Computed values

Compound	Space group	Case	Theory	Remark	Result	expt.
tetragonal calcium tantalum nitride (CaTaN<sub>2</sub>)	I4<sub>1</sub>/amd	-	RPA@r2SCAN	-	formation energy -1.1 eV atom⁻¹	CaTaN2 (R-3m): formation enthalpy = -643.7 kJ/mol (powder, high-temperature oxide melt drop solution calorimetry)
V5In	Cmmm	-	hybrid DFT (HSE06)	-	volume per atom 14 Å³ per atom	-
hexagonal niobium telluride (NbTe<sub>2</sub>)	P6<sub>3</sub>/mmc	under biaxial strain of -1% in the (0001) plane	r2SCAN+D3(BJ)	-	lattice parameter a 3.656 Å; unit-cell parameter c 27.22 Å; mass per unit volume 7.338 g/cc; mean nearest-neighbour distance 2.789 Å; minimum distance from Te to its nearest neighbors 2.785 Å; d<sub>max</sub> from Te to its first coordination shell 2.792 Å	unstrained NbTe2 (hexagonal): density = 7.62 g/cm³
monoclinic Co-Ag-Cu compound Co<sub>3</sub>Ag<sub>3</sub>Cu	Cm	-	HISS	-	theoretical band gap 0.0 eV	-
trigonal lanthanum titanium platinum germanide (LaTiPt<sub>2</sub>Ge<sub>2</sub>)	P-3m1	with the lattice vectors of LaTiNi<sub>2</sub>Ge<sub>2</sub>	hybrid DFT (HSE06)	-	DOS within ~0.2 eV of E<sub>F</sub> 0.350 states/eV per atom	-
orthorhombic scandium sodium tin sulfide (ScNaSnS<sub>4</sub>)	Imma	-	HISS	-	theoretical direct band gap 2.006 eV; harmonic mean of the directional hole effective masses 1.018 m0	-
HfZr3Zn2Al6	R3m	-	DFT-PBEsol	-	formation energy -0.5 eV atom⁻¹	-
Na2VS2F	C2/m	+3.38% shear strain between [010] and [100]	HISS	doubtful: the result may have an error that comes from the set-up or the analysis	largest atomic spin magnetic moment 1.849 Bohr magnetons	-
trigonal ordered Ta<sub>0.5</sub>Nb<sub>0.5</sub>N	P-3m1	under biaxial strain of +1.5% in the (11-20) plane, other dimensions fixed	optB88-vdW	-	DOS within ~0.2 eV of E<sub>F</sub> 0.275 states/eV per atom; ΔE vs. the undeformed cell 11.22 meV atom⁻¹; mean biaxial stress (tension positive) 10.63 GPa	-
ScSi2	I4/mmm	-	hybrid DFT (HSE06)	-	theoretical band gap 0.0 eV	-
orthorhombic vanadium iron carbide (VFe<sub>2</sub>C)	Pna2<sub>1</sub>	uniaxial strain ∥ [100]: -0.75%	SevenNet-0 (machine-learned potential)	-	ΔE vs. the undeformed cell 0.312 meV atom⁻¹; uniaxial stress (+ tensile, − compressive) -1.307 GPa	-
monoclinic AsSe<sub>2</sub>	C2/m	-	PBEsol+D3(BJ)	doubtful: the gap is so narrow that the bands may be crossed or inverted	theoretical band gap 0.1 eV	-
Hf3Ni3Ge2Si	P-62m	-	DFT-PBEsol	-	volume per atom 15 Å³ per atom	-
monoclinic MgGeIn<sub>2</sub>Sb<sub>2</sub>O<sub>8</sub>	Cm	with the lattice vectors of MgGeAl<sub>2</sub>In<sub>2</sub>O<sub>8</sub>	GAM	-	harmonic mean of the directional hole effective masses 1.435 m0	-
monoclinic In<sub>3</sub>SiCP<sub>2</sub>N	Pm	-	MACE-MPA-0 (machine-learned potential)	-	volume per atom 18 Å³ per atom	-
rhombohedral Mg-Rh-Ni-Au compound Mg<sub>4</sub>Rh<sub>2</sub>NiAu	R-3m	-	SevenNet-0 (machine-learned potential)	without LO-TO splitting	highest phonon wavenumber at q = 0 (without LO–TO splitting) 286 cm-1	-
cubic Au-Cu-Sn compound Au<sub>2</sub>CuSn	Fm-3m	-	DFT (r2SCAN)	-	lattice parameter a 6.572 Å; mass per unit volume 13.48 g/cc; mean nearest-neighbour distance 2.846 Å; minimum distance from Cu to its nearest neighbors 2.846 Å; d<sub>max</sub> from Cu to its first coordination shell 2.846 Å	-
monoclinic Pt-Ni compound Pt<sub>5</sub>Ni<sub>4</sub>	C2/m	-	PET-OMat-S (machine-learned potential)	-	formation energy -0.1 eV atom⁻¹	-
C20H28Br2O4	P21/c	at 2 GPa	optB86b-vdW	-	theoretical direct band gap 3.681 eV	-
tetragonal tantalum palladium antimonide (TaPd<sub>6</sub>Sb)	P4/mmm	-	optB86b-vdW	-	DOS within ~0.2 eV of E<sub>F</sub> 0.587 states/eV per atom	-
tetragonal Fe-Co-Ni compound Fe<sub>3</sub>Co<sub>3</sub>Ni	I4mm	under biaxial strain of -2.4% in the (110) plane	hybrid DFT (HSE06)	-	theoretical band gap 0.0 eV	-
monoclinic Sr<sub>2</sub>SiCN<sub>4</sub>	C2/m	-	DFT-PBEsol	-	average electron effective mass 0.57 m0	-
orthorhombic sodium copper zirconium selenide (NaCuZrSe<sub>3</sub>)	Cmcm	-	DFT (r2SCAN)	doubtful	harmonic mean of the directional hole effective masses 0.406 m0	-
ZrPd2In	P4/mmm	-	DFT (r2SCAN)	-	θ<sub>D</sub> from elastic constants 237.4 K	ZrPd2In (Heusler, Fm-3m): Debye temperature = 236 K (ceramic, calorimetric, specific heat)
C10H10Cl2HgN6O2	P-1	at 1.5 GPa	r2SCAN+D3(BJ)	-	harmonic mean of the directional hole effective masses 1.519 m0	-
tetragonal mercury zinc selenide (Hg<sub>2</sub>Zn<sub>5</sub>Se<sub>7</sub>)	I-4m2	-	DFT-PBEsol	without LO-TO splitting	highest phonon wavenumber at q = 0 (without LO–TO splitting) 232 cm-1	-
orthorhombic Ni-Pt compound NiPt<sub>2</sub>	Cmmm	-	DFT-PBEsol	-	DOS within ~0.2 eV of E<sub>F</sub> 1.696 states/eV per atom; spin polarisation in the vicinity of the Fermi level -34.95 %; largest atomic spin magnetic moment 0.592 Bohr magnetons	-
cubic silver mercury fluoride (AgHgF<sub>3</sub>)	Pm-3m	-	DFT-PBEsol	-	DOS within ~0.2 eV of E<sub>F</sub> 0.174 states/eV per atom	-
Pb2FeSbO6	Fm-3m	-	LDA+U	not the ground state	largest atomic spin magnetic moment 4.172 Bohr magnetons	-
monoclinic In<sub>2</sub>CaSiO<sub>6</sub>	Cc	-	r2SCAN0	-	theoretical band gap 4.8 eV	-
trigonal beryllium cadmium telluride (BeCd<sub>5</sub>Te<sub>6</sub>)	P3m1	-	DFT-PBEsol	-	Hill-averaged shear modulus G<sub>H</sub> 15.07 GPa; VRH Young's modulus 40.54 GPa; C<sub>11</sub> 61.33 GPa; C<sub>12</sub> 33.99 GPa; C<sub>13</sub> 29.78 GPa	-
Na3Ga	P4/mmm	-	DFT (r2SCAN)	-	theoretical band gap 0.0 eV	-